Computed values

compound; symmetry; case; theory; remark; result; experiment
TiSi4C5; R3m; -; PET-OMat-S (machine-learned potential); -; formation enthalpy -0.18 eV atom⁻¹; -
SrLaCuO4; I4mm; +3% biaxial strain in (001), no Poisson relaxation; r²SCAN; -; "mean NN distance 2.135 Å; shortest center-to-vertex distance in the La coordination polyhedron 2.374 Å; longest La bond length in the first coordination shell 2.815 Å"; -
antimony trisulfide; Pnma; -; PBE+D3(BJ); -; formation enthalpy -0.38 eV atom⁻¹; formation enthalpy = -141.8 kJ/mol (298 K)
Mg2Zn2STe3; Pm; -0.8% (001) biaxial strain; PBEsol; -; "lattice constant a 7.303 Å; b-axis lattice constant 4.238 Å; unit-cell edge length c 7.537 Å; mass density 4.463 g/cm3; mean NN distance 2.541 Å; shortest center-to-vertex distance in the Mg coordination polyhedron 2.493 Å"; -
Ga2Al2Sb3As; Fmm2; -; PBEsol; -; frequency of the lowest Γ-point optical mode (negative values denote imaginary frequencies) 59.82 cm-1; -
ilmenite-type SnMnO3; -; -; SCAN; not the ground state; maximum site-projected spin moment 4.526 Bohr magnetons; -
La3Y3TaNbO14; P1; -0.8% (001) biaxial strain; SCAN; -; hole conductivity effective mass (directional harmonic mean) 1.876 m₀; -
In3PAsSb; Cm; +3% uniaxial strain along [100]; RPBE; -; calculated band gap 0.00 eV; -
BaSn3O4; Cm; at the lattice parameters of PbSn3O4; PBE; -; hole conductivity effective mass (directional harmonic mean) 1.383 m₀; -
HgZnSTe; R3m; at 2 gigapascals; LDA; -; calculated band gap 0.00 eV; -
thallium fluoride; Fm-3m; -; r2SCAN+rVV10; -; atomic volume 20.9 Å^3/atom; TlF (Pma2): volume = 21.63 Å³/atom (diffraction)
NaSr2O6Br; Fm-3m; -; HSE06@PBE; -; calculated band gap 2.87 eV; -